Computed values

- InAlAsSb (No. 160): PBE+D3 (remark: doubtful: the gap is so narrow that the bands may be crossed or inverted) computed band-gap energy 0.14 eV
- Li₂TaNbO₆ (No. 148): WC electron band mass 0.60 mₑ
- In3Al2GaN6 (Cm): r²SCAN (remark: doubtful: it includes the strain energy of another functional's geometry) excess enthalpy over a mechanical mixture of Cm InGaN₂ and Cm InAlN₂ -2.425 meV atom⁻¹
- (10-10)-oriented Zr₂NbN₃ surface (No. 164), 11.1 Å thick film: PET-OMat-S (machine-learned potential) surface energy per unit area 2.16 J/m²
- beta-ZrNI, 2D sheet, 2-layer: PBE+D3(BJ) electron band mass 0.61 mₑ
- inverse perovskite Sc₃AlC: r²SCAN cell parameter a 4.510 Å, density 3.148 g cm⁻³, average nearest-neighbor distance ⟨dNN⟩ 2.442 Å, average distance from Sc to its 2 nearest neighbors 2.255 Å [experiment: a = 4.48 Å (perovskite)]
- Mg₂Be₄P₃N (No. 8): PBE electron band mass 0.48 mₑ
- InBi (No. 129): PBE density of states N(E) averaged over approximately EF ± 0.4 eV 0.385 states/eV per atom
- ordered GeS₀.₅Te₀.₅ (No. 8): PBEsol V/N 22.6 Å3/atom
- B2Te5 (I4/m), (100) surface, 8.0 Å film: PBE computed direct band gap 0.904 eV
- AuCoAs2 (P-3m1), (10-10) surface, 13.3 Å film: PBE work function 4.68 eV
- SrZrGaSb (No. 38): PET-MAD-S 1.6 (machine-learned potential) formation energy -0.54 eV atom⁻¹
- (0001)-oriented hcp Ag surface (No. 194), 9.6 Å thick film: PBE work function 4.45 eV [experiment: Ag (phase not stated): work function = 4.43 eV (approximate, surface-state dependent, photoelectric effect)]
- Ge₂As₂Te₅ (No. 164), neutral arsenic monovacancy, pure-element reservoirs, 36-atom supercell: rev-vdW-DF2 (remark: doubtful) defect formation energy 0.51 eV
- (10-10)-oriented wurtzite AlP surface, 6.7 Å thick film: PBEsol electron affinity (EA) 3.94 eV
- ordered GaTe₀.₅Se₀.₅, 2D sheet: SCAN (remark: doubtful) electron affinity (EA) 3.95 eV
- ordered Ga₀.₅Al₀.₅P (No. 26): PBEsol V/N 20.3 Å3/atom
- RuNi (No. 166): PBE density of states N(E) averaged over approximately EF ± 0.2 eV 1.424 states/eV per atom, average vF 3.484 10⁵ m/s
- rock salt InTe: LDA incompressibility 53 GPa [experiment: bulk modulus = 69.7 GPa (6-coordinate)]
- NbSe2 (P63/mmc), sheet, 1 layer: PBE+D3(BJ) work function 5.50 eV [experiment: NbSe2 (P63/mmc): work function = 5.9 eV]
- TaW3S4Se4 (P3m1), neutral S vacancy (site 3 of 4), 36-atom cell, from the pure elements: PBEsol (remark: doubtful: it includes the strain energy of another functional's geometry) defect formation energy 3.79 eV
- (010)-oriented ordered Hg₀.₂₅Zn₀.₇₅S surface (No. 8), 7.9 Å thick film: PBE average nearest-neighbor distance ⟨dNN⟩ 2.327 Å, slab thickness between the outermost nuclei 6.525 Å, minimum distance between any two atoms 2.267 Å
- YScN₂, thin (110)-oriented layer, thickness ≈ 10 Å, indexed as {100} in the underlying cubic cell, Al substituted for the outermost Y: revTPSS electron affinity (EA) 4.17 eV
- InGa₃P₂Sb₂ (No. 8): PBEsol VRH shear modulus G 35.11 GPa, Young's modulus (Voigt–Reuss–Hill average) 88.46 GPa, maximum zone-centre phonon frequency ω_max of the modelled cell 351.5 cm⁻¹, Poisson's ratio (Voigt–Reuss–Hill average) 0.260, estimated Vickers hardness (empirical correlation) 5.301 GPa, aggregate compressional wave velocity VP 4.585 km/s